DFT results

Formula; Symmetry; Case; Functional; Remark; Atomic volume [Å³/atom]; experiment
AcRuCoO6; P-31m, No. 162; -; DFT (r2SCAN); -; 13.2; -
ilmenite NiTiO3; -; uniaxially strained by +1% along [0001]; rigid-ion Morse (force field); -; 10.5; unstrained NiTiO3 (R-3): volume = 10.08 Å³/atom (diffraction)
RbKNaAuF6; F-43m, No. 216; -; DFT (PBEsol); -; 16.3; -
C2Cl4N3P; Cmcm; -1% uniaxial strain along [001]; HSE06+D3; -; 20.4; -
NpB2Ge; R-3m, No. 166; -; PET-OMat-S (machine-learned potential); -; 16.0; -
W4Cr3; R-3m, No. 166; -; DFT (r2SCAN); -; 14.1; -
NbW3Se6Te2; P-6m2; -0.8% uniaxial strain along [1-100]; rev-vdW-DF2; -; 21.8; -
CTe2; Pbcn, No. 60; -; DFT-LDA; -; 29.1; -
SbInF6; R-3, No. 148; (0001) plane strained biaxially by -2.25%; DFT (PBEsol); -; 16.6; -
LaY5Bi6; C2/m, No. 12; uniaxially strained by -1.6% along [100]; DFT (r2SCAN); -; 32.2; -
Ba2TlNbO6; R-3, No. 148; -; hybrid DFT (HSE06); -; 14.8; -
LiCrO2; C2/m, No. 12; (001) plane strained biaxially by -1.5%; MACE-MPA-0 (machine-learned potential); doubtful; 9.1; unstrained LiCrO2 (R-3m): volume = 8.76 Å³/atom (diffraction)
Pb8S5SeTe2; P2/m, No. 10; -; DFT (r2SCAN); -; 29.0; -
RuNiAl2; P4/mmm, No. 123; -; optB86b-vdW; -; 12.7; -
MgAg2TeSe4; Imma, No. 74; (010) plane strained biaxially by -0.5%; SevenNet-0 (machine-learned potential); -; 23.0; -
YNiCuZn; R3m, No. 160; -; SOGGA11; -; 18.5; -